Ge<sub>3</sub>C (space group R3m, #160)
functional: optB86b-vdW
calculated band gap: 0.00 eV

ZrTaV2Co2 (space group Amm2)
functional: DFT (PBE)
lattice constant a: 8.200 Å
lattice constant b: 5.029 Å
lattice constant c: 8.422 Å

ZnHgCdS<sub>3</sub> (space group P3m1, #156)
functional: DFT (PBEsol)
elastic constant C13: 46.87 GPa
elastic constant C33: 112.5 GPa
elastic constant C44: 17.64 GPa
Poisson's ratio (Hill average): 0.361
longitudinal speed of sound in a polycrystal: 4.005 km/s
transverse speed of sound in a polycrystal: 1.869 km/s

CrNbO4 (space group Cmmm), spins alternating (010) planes
functional: DFT (PBE)
volume: 11.0 Å³ per atom

VMoP<sub>2</sub>I<sub>2</sub> (space group P-6m2, #187)
functional: DFT-LDA
remark: doubtful
volume: 21.7 Å³ per atom

Sr2SeSO2 (space group Cc), +3% biaxial strain in the (001) plane, other dimensions held
functional: PBE+D4
remark: doubtful
hole mass (harmonic mean over directions): 1.667 m_e

WIrO<sub>5</sub> (space group Amm2, #38)
functional: DFT-LDA
formation energy: -1.78 eV per atom

Lu4Co7Ge6 (space group Im-3m)
functional: DFT (PBE)
lattice constant a: 8.010 Å

Re<sub>4</sub>Se<sub>5</sub>Te<sub>3</sub> (space group P3m1, #156), lattice parameters set to W<sub>4</sub>Se<sub>5</sub>Te<sub>3</sub> values
functional: DFT-LDA
remark: doubtful
largest spin moment on one atom: 0.089 μB

SnSSe, freestanding sheet
functional: DFT (PBEsol)
remark: doubtful
ionization energy: 5.88 eV

Fe<sub>2</sub>Cu<sub>2</sub>O<sub>3</sub> (space group I4<sub>1</sub>/amd, #141)
functional: r2SCAN meta-GGA
magnetic moment: 0.00 μB per atom

rock salt AgCl (space group Fm-3m, #225)
functional: DFT (PBE)
static dielectric constant: 15.4
measured: static permittivity 12.3 (rock salt (B1), at 1 MHz)

TiSi (space group Cmmm, #65), ε<sub>biax</sub> = +3% in the (001) plane
functional: DFT (PBE)
lowest optical phonon at the zone centre (negative if imaginary): 124.7 cm⁻¹

Cd<sub>3</sub>Mg<sub>2</sub>S<sub>4</sub>Se (space group Imm2, #44)
functional: DFT (PBEsol)
volume: 19.4 Å³ per atom

antifluorite Na<sub>2</sub>Se (space group Fm-3m, #225), ε<sub>biax</sub> = -1% in the (110) plane
functional: DFT (PBEsol)
remark: doubtful
hole mass (harmonic mean over directions): 0.758 m_e

InGa3O6 (space group R3)
functional: WC
calculated band gap: 2.08 eV
measured: In0.5Ga1.5O3 (alloy, monoclinic beta-Ga2O3 type (dominant), C2/m): band gap 4.55 eV (film)

ZrFe<sub>2</sub>PbO<sub>6</sub> (space group R3, #146)
functional: DFT (PBE)
remark: doubtful
hole mass (harmonic mean over directions): 1.713 m_e

layered TiLiO<sub>2</sub>
functional: PET-OMat-S (machine-learned potential)
volume: 9.2 Å³ per atom

NbTa<sub>5</sub>N<sub>6</sub> (space group R3, #146)
functional: DFT (PBEsol)
density of states within about 0.4 eV of the Fermi level: 0.257 states/eV per atom

YAgO<sub>2</sub> (space group P6<sub>3</sub>/mmc, #194), ε<sub>biax</sub> = -1% in the (11-20) plane
functional: PET-OMAD-S (machine-learned potential)
volume: 15.9 Å³ per atom

Hf<sub>4</sub>Zn<sub>3</sub>SnO<sub>12</sub> (space group Im-3, #204), uniaxial strain ∥ [110]: +2.4%, transverse dimensions constant
functional: PET-OMat-S (machine-learned potential)
energy relative to the unstrained cell: 6.120 meV/atom
uniaxial stress, positive in tension: 6.557 GPa

Si<sub>5</sub>C<sub>3</sub> (space group P-43m, #215)
functional: PET-MAD-S 1.6 (machine-learned potential)
lowest optical phonon at the zone centre (negative if imaginary): 277.4 cm⁻¹

NbTa<sub>3</sub>TiC<sub>5</sub> (space group R3m, #160), uniaxially strained by -3% along [0001]
functional: r2SCAN meta-GGA
density of states within about 0.2 eV of the Fermi level: 0.266 states/eV per atom

Cu2O (space group Pn-3m)
functional: HSE06 hybrid DFT
calculated smallest direct gap: 2.085 eV
measured: band gap 2.0 eV (bulk)

antiperovskite Sc3InN (space group Pm-3m), +0.5% biaxial strain in the (001) plane
functional: DFT (PBE)
volume: 18.0 Å³ per atom
measured: unstrained Sc3InN (Pm-3m): volume 17.60 Å³/atom (diffraction)

SnHf<sub>2</sub>Pb<sub>3</sub>O<sub>9</sub> (space group P4/mmm, #123)
functional: r2SCAN meta-GGA
remark: doubtful
hole mass (harmonic mean over directions): 1.677 m_e

L12 Sn<sub>3</sub>La (space group Pm-3m, #221), uniaxially strained by +0.75% along [001]
functional: DFT-LDA
remark: without LO-TO splitting
highest zone-center phonon: 150 cm⁻¹

InScN<sub>2</sub> (space group R-3m, #166), ε<sub>biax</sub> = +1.6% in the (0001) plane
functional: r2SCAN meta-GGA
static dielectric constant: 47.3

GaFe (space group Pm-3m, #221)
functional: DFT-LDA
formation energy: -0.19 eV per atom

TlInSe<sub>2</sub> (space group I4/mcm, #140), ε<sub>biax</sub> = -0.75% in the (001) plane
functional: revPBE+D3(BJ)
density of states within about 0.2 eV of the Fermi level: 0.311 states/eV per atom

fcc Pt
functional: DFT (PBE)
density of states within about 0.2 eV of the Fermi level: 1.787 states/eV per atom
mean Fermi velocity: 4.359 10⁵ m/s
shear modulus (Hill average): 61.79 GPa
Young's modulus (Hill average): 171.3 GPa
elastic constant C11: 313.2 GPa
elastic constant C12: 218.8 GPa
measured: shear modulus 60.9 GPa (fcc, 298 K, annealed), Young's modulus 170 GPa (fcc, 293 K), C11 346.7 GPa (single crystal, 300 K), C12 250.7 GPa (single crystal, 300 K)

Mo<sub>2</sub>WS<sub>6</sub> (space group P3m1, #156), uniaxially strained by +1% along [11-20]
functional: PET-OMAD-S+D3(BJ) (machine-learned potential)
energy relative to the unstrained cell: 1.085 meV/atom
uniaxial stress, positive in tension: 2.187 GPa